DFT results

RbBi2BrF6 [P-3m1] by hybrid DFT (HSE06) → calculated bandgap energy 5.17 eV
LiLuO2 [P3m1] by DD-r²SCANH with spin-orbit coupling → calculated bandgap energy 7.35 eV
Sr2NiH5 [Pmn21] by hybrid DFT (HSE06) → calculated bandgap energy 1.82 eV
CaMo2N2 [R-3m] by DFT (r2SCAN) → calculated bandgap energy 0.00 eV
orthorhombic IrSi by DFT (PBE) → calculated bandgap energy 0.00 eV
defect stannite ZnGa2Se4 by HSEsol → calculated bandgap energy 2.07 eV [experimental value: band gap 2.32 eV (defective stannite, single crystal, 298 K, optical absorption)]
LiSr2Mg2As3 [P63/mmc] by r²SCAN+rVV10 → calculated bandgap energy 1.49 eV
CsCoCl3 [P63/mmc] by r²SCAN+rVV10 → calculated bandgap energy 1.61 eV
kesterite Cu2ZnSnS4 by hybrid DFT (HSE06) → calculated bandgap energy 1.44 eV
TlV2O5 [Cc] by hybrid DFT (HSE06) → calculated bandgap energy 2.94 eV
Mn3Zn3SiAs2 [Amm2] by DFT (r2SCAN) → calculated bandgap energy 0.00 eV
Ba2ZnAlSi2 [P-6m2] by DFT (r2SCAN) → calculated bandgap energy 0.00 eV
SrCuN [I4/mmm] by hybrid DFT (HSE06) → calculated bandgap energy 0.56 eV
cristobalite-like GeSe2 [I-42d] by GW (G0W0 from r²SCAN) → calculated bandgap energy 2.77 eV [experimental value: GeSe2 (amorphous): optical gap 2.25 eV]
Cs3Sb7 [R3c] by hybrid DFT (HSE06) → calculated bandgap energy 1.81 eV
FeAlF6 [R-3] by DFT (r2SCAN) → calculated bandgap energy 3.16 eV